Al₆WO₁₂ in #148
functional: HSE06
atomic volume: 8.8 Å³ per atom

Pd₄Cu₂AgH₃ in #107
functional: r²SCAN+rVV10
atomic volume: 10.6 Å³ per atom

VRuSi in #194
functional: r2SCAN
atomic volume: 13.0 Å³ per atom

AgNbO₃ (silver metaniobate) in #161
functional: r²SCAN+rVV10
atomic volume: 12.1 Å³ per atom
observed: AgNbO3 (Pbcm): volume = 12.15 Å³/atom (292 K, diffraction)

Cs₂RbAsTe₃ in #15
functional: r²SCAN+rVV10
atomic volume: 42.9 Å³ per atom

VF₂ (vanadium difluoride) in #205
functional: r2SCAN
atomic volume: 11.2 Å³ per atom
observed: VF2 (P42/mnm): volume = 12.44 Å³/atom (diffraction)

Li4CoCuN2 in P6/mmm
functional: r²SCAN+rVV10
atomic volume: 10.8 Å³ per atom

MnRuSn in #62
functional: r2SCAN
atomic volume: 16.4 Å³ per atom

NbP₂ (niobium diphosphide) in #36
functional: r2SCAN
atomic volume: 16.2 Å³ per atom

ordered In₀.₅Ga₀.₅O in #140
functional: HSE06+D3
atomic volume: 14.5 Å³ per atom

Ba₂PbBi₂ in #71
functional: r²SCAN+rVV10
atomic volume: 38.5 Å³ per atom

KNaLiP₇ in #61
functional: r2SCAN
atomic volume: 26.6 Å³ per atom

BiMgGaS₄ in #126
functional: r²SCAN+rVV10
atomic volume: 22.6 Å³ per atom

LaInSn₃Se₅ in #160
functional: r2SCAN
atomic volume: 29.6 Å³ per atom

NF₃ (trifluoramine) in #161
functional: r²SCAN+rVV10
atomic volume: 13.8 Å³ per atom

CsNaSn2Sb2 in R3m
functional: r²SCAN+rVV10
atomic volume: 36.0 Å³ per atom

ordered Ga₀.₅Al₀.₅SiAs in #31
functional: r²SCAN+rVV10
atomic volume: 21.7 Å³ per atom

Y₂InTe₄ in #164, no spin
functional: vdW-DF3-opt2
atomic volume: 33.3 Å³ per atom

TiP-type hafnium monophosphide in #194
functional: r2SCAN
atomic volume: 18.0 Å³ per atom

Ba₂Zn₅O₇ in #36
functional: r2SCAN
atomic volume: 13.7 Å³ per atom

Ti₂Sb₂O₇ in #4
functional: r²SCAN+U
atomic volume: 13.1 Å³ per atom

HgIn₄Te₃ in #13
functional: r²SCAN+rVV10
atomic volume: 29.2 Å³ per atom

Zr4CN3 in P63/mmc
functional: r2SCAN
atomic volume: 12.3 Å³ per atom

cristobalite-type boron arsenate
functional: r2SCAN
atomic volume: 11.4 Å³ per atom
observed: volume = 11.26 Å³/atom (diffraction)